Computed values

crystal; symmetry; case; functional; remark; result; measured
TiRuAgGa; I-4m2; on the lattice of TiRuAgAl; PET-MAD-S 1.6 (machine-learned potential); -; "elastic constant C44 63.28 GPa; Poisson's ratio (Hill average) 0.378"; -
Na3LiO2; Pn-3m; -; LDA; -; energy of formation -1.6 eV per atom; -
Pt2CuAl; I-4m2; -; PBEsol; without LO-TO splitting; top optical phonon 238 cm⁻¹; -
rock-salt RbBr; -; -; PBEsol; -; volume 40 Å³ per atom; volume = 40.65 Å³/atom (diffraction)